hybrid DFT (HSE06) predicts that HfZr2S6 (C2/m) (remark: doubtful: it includes the strain energy of another functional's geometry) has a ZrS<sub>2</sub>–HfS<sub>2</sub> mixing energy (C2/m endmembers as reference) of 1.446 meV per atom.
In the lab, unstrained TeO2 (paratellurite, P41212) shows a static permittivity of 23.44 (single crystal, 300 K). DFT (r2SCAN) gives paratellurite (tellurium dioxide) (+2.4% uniaxial strain along [100]) a static dielectric constant ε<sub>0</sub> of 21.
DFT (PBEsol) predicts that hexagonal PdScSi (#194) has a Hill shear modulus of 62.85 GPa, a polycrystalline Young's modulus (Hill) of 163.0 GPa, a C<sub>11</sub> of 279.4 GPa, a C<sub>12</sub> of 122.7 GPa, a C<sub>13</sub> of 92.67 GPa and a C<sub>33</sub> of 132.4 GPa.
HISS+SOC predicts that monoclinic PdSe<sub>5</sub> (#10) has an atomic volume of 22 A^3/atom.
hybrid DFT (HSE06) predicts that Li2MgGeS2Se2 (C2) has a calculated lowest direct bandgap of 3.241 eV.
hybrid DFT (HSE06) predicts that Mg3Zn4Se7 (R3) (remark: without LO-TO splitting) has a highest optical phonon frequency at Γ of 296 cm⁻¹.
DFT (LDA) predicts that SiSn (P3m1) has a lowest q = 0 optical phonon frequency ν<sub>opt</sub> (minus sign if imaginary) of 39.67 cm⁻¹.
rVV10 predicts that trigonal As<sub>2</sub>Cl<sub>2</sub>O<sub>6</sub>Ti (#147) has a K<sub>0</sub> of 15 GPa.
DFT (PBEsol) gives triclinic In<sub>3</sub>SbTe<sub>4</sub>Zn (#1) a lowest q = 0 optical phonon frequency ν<sub>opt</sub> (minus sign if imaginary) of 49.36 cm⁻¹.
r2SCAN+SOC gives Mg4Rh4PbSi3 (I4mm) a DOS within ~0.4 eV of E<sub>F</sub> of 0.399 states/eV per atom.
DFT (r2SCAN) gives RbCaSbI6 (P312) a lowest q = 0 optical phonon frequency ν<sub>opt</sub> (minus sign if imaginary) of 16.77 cm⁻¹, a direction-averaged optical dielectric constant of 3.805, an isotropically averaged refractive index n(λ → ∞) of 1.951 and an optical anisotropy Δn (n<sub>e</sub> − n<sub>o</sub>) of -0.170.
DFT (PBEsol) predicts that tetragonal Al<sub>5</sub>MgPt (#123) has a DOS within ~0.2 eV of E<sub>F</sub> of 0.353 states/eV per atom.
hybrid DFT (HSE06) predicts that tetragonal Al<sub>5</sub>Ir<sub>4</sub>W (#123) has a calculated band gap E<sub>g</sub> of 0.0 eV.
WC gives cubic BeRu<sub>3</sub>Ti<sub>4</sub> (#229) (remark: doubtful: it includes the strain energy of another functional's geometry) a BeTi–RuTi mixing energy (Pm-3m endmembers as reference) of 24.95 meV per atom.
DFT (PBEsol) gives tetragonal CuHfZr (#123) an electrical resistivity at 300 K of 31 uOhm cm.
N12 predicts that LuTiGe (P4/nmm) has a calculated band gap E<sub>g</sub> of 0.0 eV.
MACE-MPA-0 (machine-learned potential) gives SrSnV2O8 (P-3m1) (-4.5% biaxial strain in the (11-20) plane, other dimensions held) a strain energy of 36.04 meV per atom and an average in-plane normal stress (+ tensile, − compressive) of -8.286 GPa.
r2SCAN+D3(BJ)-ATM gives trigonal C<sub>6</sub>NbTa<sub>4</sub>V (#164) a DOS within ~0.4 eV of E<sub>F</sub> of 0.353 states/eV per atom.
hybrid DFT (HSE06) predicts that rhombohedral AgMgSr<sub>2</sub> (#160) (remark: without LO-TO splitting) has a highest optical phonon frequency at Γ of 219 cm⁻¹.
PET-MAD-S 1.6 (machine-learned potential) gives orthorhombic AlGa<sub>2</sub>N<sub>4</sub>Sc (#65) (+2% biaxial strain in the (010) plane) a lowest q = 0 optical phonon frequency ν<sub>opt</sub> (minus sign if imaginary) of 126.5 cm⁻¹.
vdW-DF2 predicts that orthorhombic AuCl<sub>2</sub>Rb<sub>3</sub> (#71) has a conduction-band effective mass of 0.68 m0.
DFT (LDA) predicts that cubic PdSc<sub>2</sub>Zn (#225) has a calculated band gap E<sub>g</sub> of 0.0 eV.
r2SCAN+rVV10 predicts that triclinic copper metavanadate (CuV<sub>2</sub>O<sub>6</sub>) (#2) has a net magnetic moment μ of 0.1 μ_B/atom.
In experiments on PbS0.5Se0.5 (alloy, Fm-3m), the band gap is 0.33 eV (300 K). DSH gives tetragonal Pb<sub>2</sub>SSe (#141) a calculated lowest direct bandgap of 0.571 eV.
HISS predicts that tetragonal CoNiPt<sub>2</sub> (#123) (remark: doubtful) has an atomic volume of 14 A^3/atom.
vdW-DF predicts that ZrSi2C3 (Imm2) has a conduction-band effective mass of 0.36 m0.
optPBE-vdW predicts that AgIn3As2S2 (P-4m2) (remark: without LO-TO splitting) has a highest optical phonon frequency at Γ of 266 cm⁻¹.
DFT (LDA) gives rhombohedral As<sub>3</sub>Ga<sub>2</sub>In<sub>2</sub>P (#160) (+3% biaxial strain in the (10-10) plane) a lowest q = 0 optical phonon frequency ν<sub>opt</sub> (minus sign if imaginary) of 39.16 cm⁻¹.
PET-MAD-S 1.6+D3(BJ) (machine-learned potential) gives tetragonal magnesium germanium arsenide (MgGeAs<sub>2</sub>) (#122) (at 2 GPa) an atomic volume of 24 A^3/atom.
MACE-MPA-0 (machine-learned potential) predicts that tetragonal KO<sub>2</sub>RbZn (#107) has a K<sub>0</sub> of 26 GPa.
DFT (r2SCAN) predicts that orthorhombic Ba<sub>3</sub>OSi (#74) (remark: without LO-TO splitting) has a highest optical phonon frequency at Γ of 309 cm⁻¹.
DFT (r2SCAN) gives LaPtCu2 (R3m) (on the lattice of LaNiCu2) a DOS within ~0.2 eV of E<sub>F</sub> of 0.395 states/eV per atom and a mean carrier speed at the Fermi energy of 4.818 10⁵ m/s.